Computed values

r²SCAN predicts that ordered Zn0.5Hg0.5S0.5Te0.5 [Pmm2] has a V/N of 27.0 Å³/atom.
vdW-DF-cx gives SnPd4Te5Se5 [P3m1] a V/N of 23.4 Å³/atom.
PET-OMat-S (machine-learned potential) predicts that Al2 N1 P1 [R3m] has a V/N of 15.2 Å³/atom.
In experiments on MoN (P63mc), the volume is 10.01 Å³/atom (diffraction). SevenNet-l3i5 (machine-learned potential) predicts that δ3-molybdenum mononitride has a V/N of 10.3 Å³/atom.
In the lab, unstrained Pt3Zn (Pm-3m) shows a volume of 14.75 Å³/atom (diffraction). PBEsol predicts that Cu3Au-type Pt3Zn (+3% uniaxial strain along [001]) has a V/N of 14.6 Å³/atom.
PBE predicts that Co1 Mn1 Ni3 Pt3 [Pmm2] has a V/N of 13.2 Å³/atom.
PET-OMat-S (machine-learned potential) gives Cr1 Hf1 N3 Nb1 [I4mm] a V/N of 10.7 Å³/atom.
PBE gives Ge2 Hf3 Ni4 Si2 [Immm] a V/N of 14.5 Å³/atom.
PBE predicts that Hf2 Mn1 Ni1 [P4/mmm] has a V/N of 15.9 Å³/atom.
In experiments on Ir (Fm-3m), the volume is 14.15 Å³/atom (diffraction). r2SCAN+rVV10 gives hcp iridium a V/N of 14.3 Å³/atom.
PW91 predicts that Ag3Cu2In [P-6m2] (-1.5% biaxial strain in the (0001) plane) has a V/N of 16.5 Å³/atom.
PET-OMat-S+D3(BJ) (machine-learned potential) predicts that ordered W0.5Mo0.5S1.75Se0.25 [Cm] (-1.2% biaxial strain in the (100) plane) has a V/N of 17.5 Å³/atom.
LDA gives Cd1 Ni1 Pd2 [Pmm2] (no spin) a V/N of 14.1 Å³/atom.
Experiment gives unstrained Nb3Rh (Pm-3n) a volume of 16.73 Å³/atom (diffraction). PET-OMAD-S (machine-learned potential) predicts that Nb3Rh [Pm-3n] (+0.8% biaxial strain in the (001) plane) has a V/N of 16.9 Å³/atom.
Measurements on HfGe2 (Cmcm) find a volume of 18.03 Å³/atom (diffraction). PBEsol gives C49 hafnium digermanide a V/N of 17.5 Å³/atom.
PET-OMAD-S (machine-learned potential) gives CsCaBr3 (cesium calcium bromide) [P63/mmc] a V/N of 36.2 Å³/atom.
In experiments on In2O3 (Ia-3), the volume is 12.94 Å³/atom (diffraction). CHGNet 0.3.0 (machine-learned potential) predicts that bixbyite indium oxide has a V/N of 13.6 Å³/atom.
When PbSnO3 (Fd-3m) is measured, the volume is 15.39 Å³/atom (diffraction). vdW-DF-cx gives PbSnO3 (lead metastannate) [P4/mbm] a V/N of 13.9 Å³/atom.
PBE predicts that GeSiO4 [P21] (-1.2% biaxial strain in the (100) plane) has a V/N of 15.0 Å³/atom.
In experiments on CaMg2Bi2 (P-3m1), the volume is 29.76 Å³/atom (diffraction). PET-OMAD-S (machine-learned potential) gives CaMg2Bi2 [P-3m1] a V/N of 29.4 Å³/atom.
PET-OMat-S (machine-learned potential) predicts that Mg1 Os2 Sc1 Y4 [R-3m] (at 1.5 GPa) has a V/N of 22.1 Å³/atom.
Measurements on unstrained AuIn2 (Fm-3m) find a volume of 22.91 Å³/atom (diffraction). PBE gives AuIn2 [R3m] (-1.5% uniaxial strain along [0001]) a V/N of 25.3 Å³/atom.
AM05 predicts that La4 O2 S2 Se3 [Amm2] (at 1 GPa) has a V/N of 24.1 Å³/atom.
rigid-ion Morse (force field) gives Ge1 O6 Si2 [C222] (+2.25% biaxial strain in the (001) plane) a V/N of 15.1 Å³/atom.